rhombohedral Sc2SiSe (No. 166) by AM05 -> E_form -1.18 eV atom⁻¹
CdCaTe2 (P4/mmm) by LDA -> E_form -0.96 eV atom⁻¹
monoclinic AuAlS2 (No. 13) by PBEsol (remark: doubtful) -> static dielectric constant ε0 13.0
cubic CdO (No. 225) by r2SCAN+D3(BJ) -> V/N 12.9 Å³/atom [experiment: volume = 12.95 Å³/atom (diffraction)]